Computed values

We ran r2SCAN+U on rhombohedral BiCdFeO6Sr [R3, no. 146] and found that its volume is 12.9 Å³/atom. We ran r2SCAN on tetragonal FePdW2 [P4/nmm, no. 129] and found that its volume is 14.9 Å³/atom. When monoclinic CrO4Ti [Cc, no. 9] is calculated with HSE06, the volume is 9.7 Å³/atom. When α-O4SnW is calculated with r2SCAN+rVV10, the volume is 13.5 Å³/atom. As measured, it has a volume of 13.65 Å³/atom (diffraction).